DFT results

At the r2SCAN level, NbO2Br (space group P4/n) shows a computed bandgap of 2.02 eV.
At the r2SCAN level, Ca1 Er6 Ir14 Si14 Sr1 (space group Pmm2) (remark: 4f levels left out) shows a computed bandgap of 0.00 eV.
According to r2SCAN, tungsten carbide (WC) (space group Fm-3m) has a computed bandgap of 0.00 eV. Measurements on it find a band gap of 0 eV (cubic, a metal, no gap).
At the r2SCAN level, the Mn-Co-Al compound Mn5Co6Al (space group Cmmm) shows a computed bandgap of 0.00 eV.
According to HSE06+D3, calcium tin sulfide (CaSnS2) (space group R-3m) has a computed bandgap of 1.73 eV.
At the r2SCANh level, B3 C3 Sc1 (space group P-62m) shows a computed bandgap of 0.80 eV.
At the HSE06 level, Ge1 S2 (space group P-4c2) shows a computed bandgap of 2.31 eV. Measurements on Ge1 S2 (amorphous, glass) find an optical gap of 3.2 eV (approximate).
At the HSE06 level, Cu3 O4 P1 (space group P-3m1) shows a computed bandgap of 1.97 eV.
According to HSE06, Ba4 P2 S1 (space group I-42d) has a computed bandgap of 1.90 eV.
According to an optimally tuned hybrid, rhombohedral AlF3 has a computed bandgap of 14.54 eV. Measurements on it find a band gap of 11.0 eV (approximate value).
According to HSEsol, Tl3Ag7Zn16Al6Te32 (space group Cm) (no spin) has a computed bandgap of 1.43 eV.
According to r2SCAN+U, DyFeO3 orthoferrite (remark: 4f levels left out) has a computed bandgap of 2.69 eV. In the lab, DyFeO3 (Pnma) shows a band gap of 2.1 eV (nanostructure).
At the HSE06 level, lithium molybdenum selenide (Li2Mo3Se4) (space group P1) shows a computed bandgap of 2.04 eV.
At the r2SCAN level, Y3NbO7 (space group P1) shows a computed bandgap of 3.54 eV.
At the r2SCAN level, mercury titanium sulfide (HgTi3S4) (space group P2) shows a computed bandgap of 0.00 eV.
At the r2SCAN level, low-BaSi2O5 shows a computed bandgap of 5.49 eV.